Simulation summary

Within PBE, NiSi3P4 (#121) is found to have a theoretical lowest direct band-gap energy E_dir of 0.506 eV.
B2AsSb (#160) (uniaxial strain ε = +1.5% along [0001]) was studied in mBJ, where its theoretical lowest direct band-gap energy E_dir equals 1.990 eV.
sphalerite zinc monoselenide was studied in HSE06@PBE, where its theoretical lowest direct band-gap energy E_dir equals 2.363 eV. Experimentally, it has a band gap of 2.67 eV (zincblende).
cubic dirubidium selenide was studied in GW (G₀W₀@PBE), where its theoretical lowest direct band-gap energy E_dir equals 3.617 eV.
Within LDA, In2AlN3 (#119) ([001] axis strained by +3.6%, remaining dimensions unchanged) is found to have a theoretical lowest direct band-gap energy E_dir of 0.316 eV.
Within HSE06, HGaO2 (#58) (in the HAlO2 lattice) is found to have a theoretical lowest direct band-gap energy E_dir of 6.679 eV. In experiments on HGaO2 (Pnma), the band gap is 4.9 eV (nanostructure, UV-vis absorption).
cubic aluminium arsenide (uniaxial strain ε = -1.6% along [001]) was studied in PBEsol, where its theoretical lowest direct band-gap energy E_dir equals 1.864 eV. In the lab, unstrained AlAs (F-43m) shows a smallest direct gap of 3.13 eV (Γ point).
SiC (P3m1) was studied in PBE0@PBE, where its theoretical lowest direct band-gap energy E_dir equals 4.556 eV. In the lab, SiC (cubic, F-43m) shows a smallest direct gap of 6.0 eV (300 K).